Computed values

Task: estimate the HSE06 result for a neutral B(i) center in Ga3Zn8Sr3 in C2/m (28-atom cell).
Answer: density of electronic states g(E) within roughly 0.4 eV on either side of the Fermi level 0.333 states/eV per atom

Task: estimate the r2SCAN result for CrTi3ZrC5 in R3m.
Answer: density of electronic states g(E) within roughly 0.4 eV on either side of the Fermi level 0.341 states/eV per atom

Q: What does HSEsol give for hexagonal ZrO?
A: The density of electronic states g(E) within roughly 0.4 eV on either side of the Fermi level is 0.022 states/eV per atom.

Q: What does r2SCAN give for a Ba(La) center in ordered LaPt2Ga1.5Al0.5 in P-4m2 (1 in 8)?
A: The density of electronic states g(E) within roughly 0.4 eV on either side of the Fermi level is 0.644 states/eV per atom.

Task: estimate the PBEsol result for MnRbAs in P4/nmm (remark: doubtful: this method may have relaxed the cell to another structure than the given one).
Answer: density of electronic states g(E) within roughly 0.4 eV on either side of the Fermi level 0.437 states/eV per atom and largest local spin magnetic moment μ_spin 3.252 μ_B
As measured, it has an ordered moment of 4.05 μB (for Mn, at 10.6 K, by neutron diffraction).

Task: estimate the r2SCAN+SOC result for a Li(Cu) center in CuCa4 in Pm-3m (1 in 8).
Answer: density of electronic states g(E) within roughly 0.4 eV on either side of the Fermi level 0.988 states/eV per atom

Task: estimate the PBEsol result for a W(Ga) center in full-Heusler GaCo2Fe (1 in 8).
Answer: density of electronic states g(E) within roughly 0.4 eV on either side of the Fermi level 0.675 states/eV per atom, DOS spin polarization near EF -38.18 %, cell spin magnetic moment 41.44 μ_B and largest local spin magnetic moment μ_spin 2.816 μ_B

Task: estimate the r2SCAN result for Co substituting for Mn in MnFe3N4 in I-42m (1 in 4).
Answer: density of electronic states g(E) within roughly 0.4 eV on either side of the Fermi level 0.668 states/eV per atom

Q: What does HSE06 give for a Na(Sr) center (site 1 of 2) in CuSr2Ba in R3m (1 in 14)?
A: The density of electronic states g(E) within roughly 0.4 eV on either side of the Fermi level is 0.863 states/eV per atom.

Task: estimate the optB86b-vdW result for a neutral V(Zr) center (site 3 of 3) in ordered Hf0.25Zr0.75Sb0.5As0.5 in P3m1 (32-atom cell).
Answer: density of electronic states g(E) within roughly 0.4 eV on either side of the Fermi level 0.454 states/eV per atom

Task: estimate the r2SCAN result for a neutral V(Ti) center (8-fold site) in Pd4MnTi3 in P4/mmm (32-atom cell).
Answer: density of electronic states g(E) within roughly 0.4 eV on either side of the Fermi level 0.595 states/eV per atom

Q: What does r2SCAN give for a Ga(Co) center (site 4 of 4) in CuCo7 in R-3m (14.3% Ga)?
A: The density of electronic states g(E) within roughly 0.4 eV on either side of the Fermi level is 0.654 states/eV per atom, the DOS spin polarization near EF is -59.17 %, the cell spin magnetic moment is 11.03 μ_B and the largest local spin magnetic moment μ_spin is 1.984 μ_B.